Compound & Symmetry & Case & Method & Computed smallest direct gap [eV] & expt. \\
\hline
ordered Ga$_{0.2}$Al$_{0.8}$P & #44 & uniaxially strained by -1% along [010] & PBE0@PBE & 3.005 & - \\
CdIn$_{2}$Te$_{4}$ & #82 & keeping the CdGa$_{2}$Te$_{4}$ lattice & PBE0@PBE & 1.999 & unstrained CdIn2Te4 (I-4): smallest direct gap 1.25 eV \\
CsF & #221 & keeping the TlF lattice & DFT (PBEsol) & 5.971 & - \\
La$_{2}$O$_{9}$Sc$_{3}$Y & #164 & keeping the La$_{2}$YAl$_{3}$O$_{9}$ lattice & vdW-DF-C09 & 2.491 & - \\
ordered W$_{0.25}$Mo$_{0.75}$S$_{1.75}$Te$_{0.25}$ & #156 & -2% isotropic strain within the (0001) plane & HSE06@PBE & 1.517 & - \\
BN & #216 & - & DFT (PBEsol) & 8.790 & BN (hexagonal (layered), P63/mmc): smallest direct gap 6.42 eV (film, 300 K, photocurrent excitation spectroscopy) \\
H$_{2}$INaO$_{2}$ & #63 & keeping the NaIO$_{2}$F$_{2}$ lattice & HSE06@PBE & 3.533 & - \\
MgBi2TiS6 & R3 & - & hybrid DFT (HSE06) & 1.633 & - \\